Simulation summary

Crystal	Symmetry	System	Theory	Result	expt.
RuZrPb₂O₆	Fm-3m	P = 8 GPa	revTPSS	density of electronic states g(E) within roughly 0.2 eV on either side of the Fermi level 0.268 states/eV per atom; electron spin polarization in an energy window around EF -96.71 %; highest spin moment of any atom 1.403 μB	-
LiPt	Pm-3m	-	PBE	average volume per atom 12.8 Å3/atom	LiPt (P-6m2): volume 13.62 Å³/atom (diffraction)
ReMoTe₄	P-6m2	-	PBE	magnetization M 0.11 Bohr magnetons per atom	-
VZrS₄	P-3m1	-	PBE+D3(BJ)	theoretical bandgap energy 0.00 eV	-
zinc-blende SiGe	F-43m	+1.12% shear strain between [110] and [001]	revPBE	strain energy 0.584 meV atom⁻¹; shear stress component 0.748 GPa	-
Ti₂P₄Te	P-6m2	in the unit cell of Ti₂P₄Se	PBEsol	average nearest-neighbour interatomic distance 2.338 Å; mean bond length between the Te site and its 3 nearest neighbours 2.434 Å	-
Ge₃Si₃N₈	Pm	uniaxial [001] strain of -3%	PET-OMAD-S+D3(BJ) (machine-learned potential)	strain energy 6.899 meV atom⁻¹; uniaxial stress (tension positive) -6.239 GPa	-
MoFe₇	Im-3m	-	LDA	density of electronic states g(E) within roughly 0.2 eV on either side of the Fermi level 0.766 states/eV per atom; electron spin polarization in an energy window around EF 7.60 %; highest spin moment of any atom 2.251 μB	-
SnSi₄Ge₅	R3m	(10-10) plane strained biaxially by -1%	PET-OMat-S (machine-learned potential)	strain energy 2.160 meV atom⁻¹; mean in-plane stress (negative in compression) -1.501 GPa	-
Ti	Im-3m	-	LDA	density of electronic states g(E) within roughly 0.2 eV on either side of the Fermi level 2.010 states/eV per atom; mean Fermi velocity ⟨vF⟩ 3.266 10⁵ m/s	-
Pt₂PdMo₃Si₃	P3m1	-	PET-OMat-S (machine-learned potential)	E_f 0.00 eV/atom	-
Rb3MnF6	I4/mmm	-	PET-OMat-S (machine-learned potential)	stiffness matrix element C11 42.02 GPa; stiffness matrix element C12 12.39 GPa; stiffness matrix element C13 21.28 GPa; stiffness matrix element C33 76.42 GPa; stiffness matrix element C44 7.98 GPa	-